Calculated properties

## wurtzite InAs (P63mc), -1% uniaxial strain along [11-20]
DFT-r2SCAN results
volume: 28.4 Å³/atom
experimental value: unstrained InAs (F-43m): volume = 27.79 Å³/atom (diffraction)